Calculated properties

r2SCAN run on Zn3In2F8 (R-3m) finished: computed direct gap Eg^dir = 3.37 eV
HSE06 run on tetragonal Ag2AsCuSe4 (I-4) finished: computed direct gap Eg^dir = 0.62 eV, mass density = 5.64 g cm⁻³, formation energy with respect to competing phases = 7 meV/atom
r2SCAN+rVV10 run on hexagonal actinium nitride (P63mc) finished: computed direct gap Eg^dir = 0.88 eV
HSE06 run on orthorhombic NNd3Se3 (Pnma) (remark: 4f levels left out) finished: computed direct gap Eg^dir = 1.79 eV, computed band gap in the presence of spin-orbit coupling = 1.72 eV
HSE06 run on tetragonal AuBO4Zn2 (I-42m) finished: computed direct gap Eg^dir = 1.86 eV, mass density = 7.86 g cm⁻³, formation energy with respect to competing phases = 226 meV/atom
HSE06 run on orthorhombic Ca2Se4Si (Pnma) finished: computed direct gap Eg^dir = 3.46 eV, computed band gap in the presence of spin-orbit coupling = 3.42 eV
HSE06+D3 run on SnS2 (P21/c) finished: computed direct gap Eg^dir = 2.87 eV, mass density = 3.80 g cm⁻³, formation energy with respect to competing phases = 149 meV/atom; vs experiment: SnS2 (CdI2 type (C6), P-3m1): smallest direct gap = 2.88 eV (direct transition, optical absorption); SnS2 (berndtite (beta), P-3m1): density = 4.46 g/cm³
HSE06 run on monoclinic CsCuSe2 (P21/c) finished: computed direct gap Eg^dir = 1.88 eV
HSE06 run on rhombohedral barium manganate(V) (R-3m) finished: computed direct gap Eg^dir = 3.68 eV
HSE06 run on orthorhombic Be2S3Zn (Fdd2) finished: computed direct gap Eg^dir = 4.10 eV
HSE06 run on rhombohedral B2O6SnZn (R-3) finished: computed direct gap Eg^dir = 5.58 eV, computed band gap in the presence of spin-orbit coupling = 5.17 eV, mass density = 5.18 g cm⁻³, formation energy with respect to competing phases = 32 meV/atom
HSE06 run on chalcopyrite magnesium silicon phosphide finished: computed direct gap Eg^dir = 2.00 eV; vs experiment: band gap = 2.03 eV (chalcopyrite)
HSE06 run on tetragonal As2CuGa3Se2 (P-4m2) finished: computed direct gap Eg^dir = 0.94 eV, computed band gap in the presence of spin-orbit coupling = 0.86 eV, mass density = 5.34 g cm⁻³, formation energy with respect to competing phases = 10 meV/atom
HSE06 run on thortveitite-type In2Ge2O7 (C2/m) finished: computed direct gap Eg^dir = 3.86 eV; vs experiment: band gap = 4.43 eV
HSE06 run on triclinic lithium cadmium borate (P-1) finished: computed direct gap Eg^dir = 4.23 eV
HSE06 run on monoclinic lutetium hafnate (C2/m) finished: computed direct gap Eg^dir = 5.97 eV
HSE06+D3 run on rhombohedral Bi2Sb2Se3Te3 (R3m) finished: computed direct gap Eg^dir = 0.37 eV, computed band gap in the presence of spin-orbit coupling = 0.19 eV, mass density = 7.40 g cm⁻³, formation energy with respect to competing phases = 0 meV/atom
HSE06 run on monoclinic Ca2N8Si5 (Cc) finished: computed direct gap Eg^dir = 4.89 eV
HSE06 run on trigonal MnS14Si2Y6 (P3) finished: computed direct gap Eg^dir = 2.59 eV
HSEsol run on tetragonal Cs5Te3 (I4/m) finished: computed direct gap Eg^dir = 1.23 eV, computed band gap in the presence of spin-orbit coupling = 1.06 eV, mass density = 4.63 g cm⁻³, formation energy with respect to competing phases = 0 meV/atom
HSE06 run on B3 magnesium telluride finished: computed direct gap Eg^dir = 3.28 eV; vs experiment: band gap = 3.5 eV (quoted in the Experimental column of Table 1)
r2SCAN run on NaYGeO4 (Pnma) finished: computed direct gap Eg^dir = 4.57 eV
HSEsol run on monoclinic O5Y2Zr (P21/c) finished: computed direct gap Eg^dir = 5.56 eV, mass density = 5.56 g cm⁻³, formation energy with respect to competing phases = 56 meV/atom
HSE06 run on monoclinic S4SiSr2 (P21/m) finished: computed direct gap Eg^dir = 4.16 eV, mass density = 3.18 g cm⁻³, formation energy with respect to competing phases = -56 meV/atom; vs experiment: band gap = 4.35 eV (monoclinic P21/m, powder, diffuse reflectance), density = 3.18 g/cm³ (monoclinic, direct density measurement)